Calculated properties

* germanium disulfide (Ibam): HSE06+D3 calculated band gap E_g 2.93 eV [measured: GeS2 (phase not stated): band gap 3.4 eV]
* Ni2CoGa (I4/mmm): r2SCAN density 9.11 g/cc, decomposition energy ΔE_d (compound minus competing phases) 66 meV/atom, cohesive energy per atom 4.40 eV atom⁻¹, DOS(E_F) 0.37 per eV per atom
* Y-Ni-Pt-Zn compound Y2Ni7Pt48Zn7 (Fm-3m): r2SCAN (remark: the magnetic order is undecided) total magnetic moment per atom 0.20 μB per atom
* scandium rhenium nitride (ScReN3) (Cmcm): r2SCAN volume per atom 10.2 Å^3/atom
* SnSe2 (Pca21): r²SCAN+rVV10 K_0 19 GPa
* Dy16O23(O2) (P1): derived from HSE06, and from the study of self-trapping (r²SCAN, with the carrier's self-interaction removed), with any spin-orbit correction (remark: 4f levels left out) calculated E_g (incl. any SOC shift) − STH level depth 2.79 eV
* RbPaO3 (Pm-3m), (100) surface: r²SCAN+rVV10 surface formation energy 1.18 J m-2
* Sr2NiPdB2N2 (P-4m2): r2SCAN density 5.80 g/cc, decomposition energy ΔE_d (compound minus competing phases) 46 meV/atom, cohesive energy per atom 5.18 eV atom⁻¹, DOS(E_F) 0.07 per eV per atom
* ZnS (Pa-3), P on S's site: the study of a defect (r²SCAN+rVV10, against HSE06's band edges) energy of formation of the defect with the Fermi energy at the gap centre, in the growth limit that favours it 1.03 eV
* calcium mercury oxide (CaHgO2) (P63/mmc): HSE06 calculated band gap E_g 3.83 eV
* Rb3La3Ta5ReO21 (P1): r²SCANh calculated band gap E_g 1.78 eV
* barium niobium oxide (Ba3Nb5O15) (P4/mbm): r2SCAN density 5.82 g/cc, decomposition energy ΔE_d (compound minus competing phases) 1 meV/atom, cohesive energy per atom 6.64 eV atom⁻¹, DOS(E_F) 0.11 per eV per atom
* Y2Ni4Al3 (Cmce): r2SCAN square root of the Fermi-surface average of v_F² 3.43 10⁵ m/s, a-axis plasma frequency 2.94 eV, intraband plasma frequency for b-axis polarisation 3.65 eV, c-axis plasma energy ħω_p 3.19 eV
* NaSr3Be3(BO3)3F4 (R3m): r2SCAN E_form -3.17 eV atom⁻¹
* YB2C2 (P4/mbm), (001) facet, slab: large: RPBE RPBE adsorption energy of H -1.27 eV
* zinc selenide (P3): r²SCAN+rVV10 K_0 59 GPa [measured: ZnSe (F-43m): bulk modulus 62.4 GPa]
* Mg2Cr3N5 (Cmc21), neutral N vacancy, N-rich: r2SCAN defect formation energy 2.70 eV
* ZnSc3GaAl2O10 (P21/c): r2SCAN total magnetic moment per atom 0.00 μB per atom
* ZnMoO4 (I-4): r²SCAN+U volume per atom 25.0 Å^3/atom [measured: ZnMoO4 (P-1): volume 14.27 Å³/atom (diffraction)]
* praseodymium copper sulfide (PrCuS2) (P21/c): r²SCAN+rVV10 shear modulus 43 GPa, modulus of elasticity in tension 109 GPa
* wolframite-type MgWO4 (P2/c): r²SCANh volume per atom 10.8 Å^3/atom [measured: volume 11.00 Å³/atom (diffraction)]
* actinium magnesium hafnium telluride (Ac2MgHfTe6) (P21/c), (10-1) facet: r²SCAN+rVV10 surface formation energy 0.55 J m-2
* Y3Ge5Br (Pmmn), (001) facet: PBEsol surface formation energy 0.11 J m-2
* dihafnium sulfide (P63/mmc): r2SCAN shear modulus 82 GPa, modulus of elasticity in tension 205 GPa
* NaSr2CoN3 (P21/m): HSE06 calculated minimum direct energy gap 1.18 eV
* gamma-tellurium dioxide, (100) facet: r2SCAN surface formation energy 0.39 J m-2
* red zinc diphosphide: r2SCAN volume per atom 19.6 Å^3/atom [measured: volume 19.99 Å³/atom (diffraction)]
* Ca3B2P4 (C2/c): r2SCAN total magnetic moment per atom 0.00 μB per atom
* lanthanum scandium germanide (LaScGe) (I4/mmm), face: (0 0 1), rich: Ge: r2SCAN γ_(001) (most stable termination, Ge-rich limit) 0.63 J m-2, (001) work function (most stable termination, Ge-rich limit) 2.27 eV
* α-quartz silica (P3221): PBEsol E_form -2.85 eV atom⁻¹ [measured: formation enthalpy -3.147 eV/atom (low quartz (α-quartz), 298 K)]
* PtCu2Be8Zn (R3m): r2SCAN volume per atom 9.3 Å^3/atom
* Co-Be compound CoBe12 (I4/mmm), (110) facet, non-spin-polarized: r2SCAN surface formation energy 1.71 J m-2